Simulation summary

According to DFT-r2SCAN, La3YC6 [R3c] has a V/N of 16.4 A^3/atom.

At the DFT-r2SCAN level, ThIrSb [P6_3mc] shows a V/N of 24.1 A^3/atom.

At the DFT-r2SCAN level, CaMgBeN2 [I4mm] shows a V/N of 12.8 A^3/atom.

At the DFT-r2SCAN level, Rh4Ir3P4 [P-6m2] shows a V/N of 13.6 A^3/atom.

At the DFT-r2SCAN level, SrBe2N2 [I4/mcm] shows a V/N of 11.8 A^3/atom. Experiment gives SrBe2N2 (I4/mcm) a volume of 11.93 Å³/atom (diffraction).

At the r2SCAN+rVV10 level, CdAl2Te4 [I-42m] shows a V/N of 32.0 A^3/atom.

At the DFT-HSE06 level, BiH3F6 [R3] shows a V/N of 12.5 A^3/atom.

According to r2SCAN+D4, boehmite (AlO(OH)) [Cmc2_1] has a V/N of 7.9 A^3/atom. In the lab, it shows a volume of 8.16 Å³/atom (diffraction).

According to DFT-r2SCAN, CaTl2Pb [P4/mmm] has a V/N of 28.7 A^3/atom.

At the DFT-r2SCAN level, AgBiTi2O6 [Cm] shows a V/N of 12.0 A^3/atom.

According to r2SCAN+rVV10, Cs2ScGaBr6 [Fm-3m] has a V/N of 34.8 A^3/atom.

At the DFT-r2SCAN level, Cs3AlCl6 [Fm-3m] shows a V/N of 34.3 A^3/atom.

According to DFT-r2SCAN, Rb2TiMo3O12 [R32] has a V/N of 15.1 A^3/atom.

According to DFT-r2SCAN, Ba2Pd3Pt [R-3m] has a V/N of 21.4 A^3/atom.

According to DFT-HSE06, ZnGa2SnP4 [Pmm2] has a V/N of 21.6 A^3/atom.

At the DFT-r2SCAN level, InCrGeS4 [P2/m] shows a V/N of 22.6 A^3/atom.